Q: What does r2SCAN meta-GGA give for Sr2Al3Ge (space group #8)?
A: The net moment is 0.00 μB/atom.

Task: estimate the HSE06 hybrid DFT result for spinel Lu2MgSe4.
Answer: theoretical least direct gap 2.27 eV and theoretical band gap with spin-orbit coupling 2.10 eV

Q: What does r2SCAN+rVV10 give for CuNbO3F (space group #2)?
A: The energy of formation is -2.30 eV/atom.

Q: What does r2SCAN meta-GGA give for the (0001) surface plane of Ca3Bi2Te6 (space group #166)?
A: The surface energy is 0.04 J/m2.

Q: What does r2SCAN+U give for Cu2CoO4 (space group #227)?
A: The volume is 10.1 Å³/atom.

Q: What does r2SCAN+rVV10 give for Al2Se3 (space group #164)?
A: The volume is 21.8 Å³/atom.
In the lab, Al2Se3 (Cc) shows a volume of 24.63 Å³/atom (diffraction).

Q: What does r2SCANh give for LuBi16Sc15O48 (space group #146)?
A: The volume is 13.9 Å³/atom.

Task: estimate the r2SCAN meta-GGA result for ilmenite-type CdTiO3.
Answer: density 5.85 g/cm³, energy above competing phases -27 meV/atom and cohesive energy 5.40 eV/atom
As measured, it has a density of 5.8 g/cm³ (ilmenite).